Simulation summary

LaLuF6 [P2/m], In substituting for La, 1 in 4 | r2SCAN+rVV10 (remark: doubtful: it includes the strain energy of another functional's geometry) | substitution energy: 6.12 eV
cooperite (PtS), neutral platinum vacancy defect (v_Pt), 32-atom supercell at -1% equibiaxial strain parallel to (001), Pt-rich growth conditions | GGA-PBE | defect formation energy: 1.31 eV
corundum-type Ga₂O₃ | GGA-PBEsol | volume: 9.7 Å³/atom; vs observed: Ga2O3 (C2/m): volume 10.44 Å³/atom (273 K, diffraction)
TeZn, (110) slab, 10.9 Å thin film | rSCAN | ionization energy: 5.52 eV; vs observed: ionisation energy 5.75 eV ((110) face)
NV₂ [No. 141] | PET-MAD-S 1.6 (machine-learned potential) | volume: 10.5 Å³/atom
nickeline (AsNi) [No. 194], (112̄0) slab, 5.4 Å thin film | DFT-LDA | density of states within about 0.4 eV of the Fermi level: 0.647 states/eV per atom
Fe₂SeTe [No. 187] | DFT-LDA (remark: doubtful: it includes the strain energy of another functional's geometry) | energy of formation: 0.05 eV/atom
Bi₂Ge₄NbSb₂Ta₃ [No. 107] | PBE+rVV10L (remark: doubtful: it includes the strain energy of another functional's geometry) | energy of formation: -0.13 eV/atom